DFT results

| Crystal | Space group | Case | Method | Remark | Result | lab value |
|---|---|---|---|---|---|---|
| O3-type NaCrS2 | R-3m | - | DFT (PBEsol) | - | Hill shear modulus 39.05 GPa; Hill Young's modulus E_H 97.62 GPa; C11 139.8 GPa; C12 37.24 GPa; C13 36.68 GPa; C33 94.71 GPa | - |
| CoPt2NiSi4 | Pm, monoclinic | - | DFT (r2SCAN) | - | volume 13 Å³ per atom | - |
| vacancy-ordered double perovskite Cs2HfCl6 | - | - | AM05 | - | volume 34 Å³ per atom | - |
| TaNbTiN3 | P-6m2, hexagonal | - | DFT (PBE) | - | cell length a 2.968 angstrom; c-axis lattice parameter 16.33 angstrom; calculated density 9.697 g/cm^3; mean nearest-neighbour distance 2.179 angstrom; smallest first-neighbour distance of tantalum 2.179 angstrom; first-shell Ta bond distance (max.) 2.213 angstrom | - |
| GeTiO3 | R-3, rhombohedral | biaxially strained by -1% in the (0001) plane | rev-vdW-DF2 | - | average electron effective mass 1.50 m_e | - |
| LaNiAl2 | Cmmm, orthorhombic | - | SevenNet-l3i5 (machine-learned potential) | - | Hill shear modulus 32.18 GPa; Hill Young's modulus E_H 85.02 GPa | - |
| LiAgCl2 | P3m1 | - | PET-OMat-S (machine-learned potential) | - | volume 24 Å³ per atom | - |
| VCuCl2F | P2/m, monoclinic | - | DFT-LDA | not the ground state; doubtful: it includes the strain energy of another functional's geometry | ΔE_f -1.1 eV atom⁻¹ | - |
| cubic PbTiO3 | Pm-3m | started as Pmmm | GW (G0W0@LDA) | - | calculated band gap E_g 2.8 eV | - |
| Nb2WMoSe8 | Imm2, orthorhombic | biaxially strained by -1.5% in the (010) plane | PBE+D3(BJ) | - | volume 20 Å³ per atom | - |
| rock salt ScN | - | - | DFT (PBE) | without LO-TO splitting | highest Γ-point phonon frequency 282 1/cm | ScN (Fm-3m): highest zone-centre phonon 340.7 cm⁻¹ (film, spectroscopic ellipsometry) |
| neighborite (NaMgF3) | - | uniaxial strain ε = +3% along [100] | DFT (PBEsol) | - | first-shell Na bond distance (max.) 2.698 angstrom; mean transverse normal strain -0.782 % | - |
| SrCaTi2O6 | Pmm2, orthorhombic | - | DFT (PBEsol) | - | calculated density 4.515 g/cm^3; mean nearest-neighbour distance 2.021 angstrom; cell length a 3.862 angstrom; b 7.718 angstrom; c-axis lattice parameter 3.942 angstrom; mean Sr-site bond distance (CN = 12) 2.766 angstrom | - |
| Cd2TeSe | Cm | -1.5% uniaxial strain along [010] | vdW-DF-cx | - | average electron effective mass 0.06 m_e | - |
| Si2CGe | R3m, rhombohedral | biaxially strained by +1.5% in the (0001) plane | DFT (PBE) | - | volume 17 Å³ per atom | - |
| Sn4Si | R-3m, rhombohedral | - | DFT (PBEsol) | - | calculated band gap E_g 0.0 eV | - |
| Hf3TiN4 | Pm-3m | - | DFT (r2SCAN) | - | volume 11 Å³ per atom | - |
| TlBr | F-43m, cubic | - | DFT (PBEsol) | - | calculated band gap E_g 2.8 eV | TlBr (Pm-3m): band gap 2.68 eV |
| Pb3Ge2Te5 | R-3m, rhombohedral | - | DFT-LDA | - | volume 29 Å³ per atom | - |
| tetragonal BaTiO3 | P4mm | - | DFT (PBE) | - | volume 14 Å³ per atom | volume 12.85 Å³/atom (diffraction) |
| MoVS2Se2 | P3m1, trigonal | biaxially strained by -1.2% in the (0001) plane | DFT-LDA | - | magnetic moment 0.1 Bohr magnetons per atom | - |
| ScInN2 | P-6m2, hexagonal | uniaxial strain ε = +1.2% along [0001] | PET-OMat-S (machine-learned potential) | without LO-TO splitting | highest Γ-point phonon frequency 535 1/cm | - |
| PbCd2S2Se | P3m1 | - | DFT (PBEsol) | - | calculated band gap E_g 1.1 eV | - |
| CrPtTe4 | P2/m | - | rev-vdW-DF2 | - | cell length a 5.595 angstrom; b 3.989 angstrom; c-axis lattice parameter 6.854 angstrom; calculated density 8.222 g/cm^3; mean nearest-neighbour distance 2.700 angstrom; lattice angle β of the conventional cell 90.33 deg | - |
| Na4AgF3Br2 | Immm | -1% uniaxial strain along [010] | PET-MAD-S 1.6+D3(BJ) (machine-learned potential) | - | strain energy per atom 0.342 meV atom⁻¹; uniaxial stress σ (positive in tension) -0.627 GPa | - |
| CsRbPdBr5F | Imm2, orthorhombic | - | HSE06@PBE | - | calculated E_g (direct) 1.845 eV | - |
| Ni2InSb | Pmn2_1, orthorhombic | uniaxial strain ε = -4.5% along [001] | DFT (PBEsol) | - | volume 16 Å³ per atom | - |
| MnBi2Te4 | R-3m, rhombohedral | - | optB88-vdW | - | maximum local spin moment 4.356 μ_B | ordered moment 4.04 μB (for Mn, 10 K, neutron powder diffraction) |
| Hf3W3Al2C4 | P3m1 | - | vdW-DF-cx | - | mean density of states in a window of roughly ±0.4 eV centred on E_F 0.408 states/eV per atom | - |
| Ge3C | P-4m2, tetragonal | - | DFT (PBEsol) | - | mean density of states in a window of roughly ±0.2 eV centred on E_F 0.110 states/eV per atom | - |
| SnTiC2 | R-3m, rhombohedral | biaxially strained by -1.2% in the (0001) plane | DFT (PBE) | - | volume 12 Å³ per atom | - |
| FeCoNi2 | R-3m, rhombohedral | - | DFT (PBEsol) | - | mean density of states in a window of roughly ±0.2 eV centred on E_F 1.008 states/eV per atom; mean Fermi speed 3.157 10⁵ m/s; degree of spin polarisation around E_F -65.02 %; maximum local spin moment 2.459 μ_B | - |